[mBEEF] AuCuPS₄ (I-4) (remark: doubtful: it includes the strain energy of another functional's geometry): formation energy = -0.16 eV/atom
[SevenNet-0 (machine-learned potential)] Co₅Fe₂ (C2/m): Voigt–Reuss–Hill shear modulus = 49.38 GPa, Hill Young's modulus EH = 135.0 GPa, polycrystalline Poisson's ratio ν (Hill average) = 0.367, aggregate compressional wave velocity VP = 5.186 km s⁻¹, transverse sound velocity vt of the polycrystalline aggregate = 2.377 km s⁻¹, θD from elastic constants = 358.3 K
[PET-OMat-S (machine-learned potential)] open-framework Si (Si24), under uniaxial strain of -0.8% in the [001] direction: strain energy Es = 0.556 meV/atom, uniaxial stress (tension positive) = -0.993 GPa
[HSE12s] VSiC₂ (P3m1), under uniaxial strain of +1% in the [11-20] direction: density of states within about 0.4 eV of the Fermi energy = 0.219 states/eV per atom
[HSE06] ReCoGe (P-62m): magnetic moment = 0.28 Bohr magnetons per atom
[PBEsol] NiGeO2 (P1), at 2 GPa: atomic volume = 10.5 Å³/atom
[MS-PBEl] HfWSi2C4 (P3m1), P3m1 order with 10% unlike pairs: formation energy = 0.12 eV/atom
[PBEsol] A15 Zr₃Sn: atomic volume = 21.5 Å³/atom; vs experiment: volume 22.31 Å³/atom (diffraction)
[LAK] Cs₃NbO₄ (Imm2): CBM effective mass = 0.55 mₑ
[SevenNet-0 (machine-learned potential)] NiAs-type VS (P63/mmc): atomic volume = 13.3 Å³/atom; vs experiment: volume 14.21 Å³/atom (diffraction)
[r²SCAN] HfZrTiRuN₄ (P2/m): density of states within about 0.2 eV of the Fermi energy = 0.644 states/eV per atom
[r²SCAN] BaAl2O4 (P6322), +2.4% uniaxial strain along [0001], other dimensions held: CBM effective mass = 0.45 mₑ